DFT results

1. Nb3SeS3 [P6_3/m, hexagonal]: r2SCAN+rVV10 volume 20.3 Å3/atom
2. Be2Pt3La [P6/mmm, hexagonal]: PBEsol shear modulus G 89 GPa, Young's modulus 227 GPa
3. La9BaAs8SeS [Pmmm, orthorhombic], temperature: 1300, phases: crystal: r2SCAN+rVV10 AIMD crystal volume at 1300 K 30.81 Å3/atom
4. Cs3SiB11H2 [Cmcm], temperature: 873, phases: crystal: r2SCAN+rVV10 AIMD crystal volume at 873 K 14.66 Å3/atom
5. ReY3C6 [P6_3/m, hexagonal]: r2SCAN volumetric mass density 5.34 g/cc, cohesion energy 6.76 eV/atom, N(E_F) 0.16 per eV per atom
6. Ca7MnTaW7O32 [P1]: r2SCAN+U+rVV10 enthalpy of formation -2.76 eV/atom
7. BaIrIn4 [Pmma]: r2SCAN calculated bandgap energy 0.00 eV
8. barium iridate [C2/c, monoclinic]: r2SCAN maximum magnetic moment on an individual atom 0.64 Bohr magnetons, magnetization 0.17 T, absolute spin polarisation at the Fermi level 76 %, energy change from FM to the most stable non-FM ordering 7 meV per magnetic atom; vs measured: BaIrO3 (9-layer polytype, C2/m): saturation moment per atom 0.006 μB (5 K, magnetisation)
9. MgCaSe2 [R-3m, rhombohedral]: r2SCAN+rVV10 volume 22.9 Å3/atom
10. IrCa3C4 [C2/m, monoclinic], (111)-oriented surface: r2SCAN+rVV10 γ_surf 0.84 J/m2
11. Al3AgSc [Cmmm, orthorhombic]: r2SCAN volumetric mass density 4.45 g/cc, energy above the convex hull of competing phases 155 meV/atom, cohesion energy 3.76 eV/atom, N(E_F) 0.55 per eV per atom
12. Ni2Sm2Li [P4/mbm, tetragonal]: PBEsol volume 19.8 Å3/atom
13. Ga4ZnPtIr5Mg [Imm2, orthorhombic]: r2SCAN shear modulus G 93 GPa, Young's modulus 244 GPa
14. SrCaC2O6 [Pmc2_1, orthorhombic]: r2SCAN shear modulus G 31 GPa, Young's modulus 81 GPa
15. AlKP2 [C222_1, orthorhombic]: HSE06 magnetization M 0.00 μ_B/atom
16. CdPt2Ti [Pmmn, orthorhombic]: r2SCAN volumetric mass density 14.23 g/cc, energy above the convex hull of competing phases 61 meV/atom, cohesion energy 5.00 eV/atom, N(E_F) 0.42 per eV per atom
17. Mg12Sc12KB42 [P6/mmm, hexagonal]: r2SCAN+rVV10 enthalpy of formation -0.54 eV/atom
18. ZnCd2MgTe4 [I-4, tetragonal], interstitial H: r2SCAN H binding energy (one added atom) -1.82 eV, volume occupied by a single inserted H atom 16.7 Å³, net cell magnetic moment change ΔM for one added H atom 1 Bohr magnetons
19. Bi2Se2S [R-3m, rhombohedral]: HSE06 calculated lowest direct bandgap 0.70 eV
20. ScSbO3 [R-3]: r2SCAN enthalpy of formation -2.60 eV/atom
21. ZnIn2GeP4 [I-42m]: r2SCAN+rVV10 volume 22.5 Å3/atom
22. In2Cu2SiS6 [Cc, monoclinic]: the study of doping limits (r2SCAN, against HSE06's band edges) n-type Fermi-level limit below E_C 0.26 eV, VBM-referenced Fermi energy at the hole-doping limit 0.45 eV, larger of the n-type and p-type doping limits 0.45 eV
23. AgAu6Sc7O14 [P-1]: r2SCAN magnetization M 0.00 μ_B/atom
24. SrAgCuGeS4 [I-4], (100) surface: r2SCAN+rVV10 γ_surf 0.52 J/m2
25. Ga(OH)2F [P21/c], (101) surface: r2SCAN ionisation energy 8.52 eV
26. wurtzite-derived Mg2SbN3 [Cmc21]: r2SCAN high-frequency dielectric constant ε_∞ (r2SCAN) 4.97
27. Sn4Rh [I4_1/acd, tetragonal]: r2SCAN volumetric mass density 8.26 g/cc, energy above the convex hull of competing phases 39 meV/atom, cohesion energy 3.90 eV/atom, N(E_F) 0.35 per eV per atom
28. Zr2Y15N19 [P4/mmm, tetragonal]: r2SCAN volumetric mass density 5.61 g/cc, energy above the convex hull of competing phases 56 meV/atom, cohesion energy 6.38 eV/atom, N(E_F) 0.15 per eV per atom
29. AcSi2 [P4_2/mmc, tetragonal], (112)-oriented surface: r2SCAN+rVV10 γ_surf 0.85 J/m2
30. TlSe-type thallium indium diselenide: an optimally tuned hybrid (PBE-based) SR exact-exchange weight from optimal tuning 26.3 %, spread of the Wannier function used for tuning 3.32 Å²
31. RbLi6B2O6F [Pnma, orthorhombic]: r2SCAN volumetric mass density 2.56 g/cc, energy above the convex hull of competing phases 5 meV/atom, cohesion energy 5.00 eV/atom
32. chalcopyrite beryllium silicon nitride [I-42d, tetragonal], wavelength: 589: HSE06 with independent particles α at 589 nm based on the HSE06 electronic structure 0 per μm, HSE06 high-frequency dielectric constant in the independent-particle approximation 4.02, constringence from HSE06 hybrid-functional bands 59.9